Within r2SCAN, FeSbO$_{4}$ (space group No. 109) is found to have a K$_{0}$ of 204 GPa, a G-modulus of 101 GPa and an elastic modulus (E) of 261 GPa. Ruddlesden-Popper SrLa2Al2O7 (space group I4/mmm) was studied in r2SCAN, where its K$_{0}$ equals 176.6 GPa, its G-modulus equals 97 GPa and its elastic modulus (E) equals 247 GPa. In the lab, SrLa2Al2O7 (I4/mmm) shows a bulk modulus of 137 GPa and a shear modulus of 100 GPa (polycrystal, 88.1% dense, ultrasonic).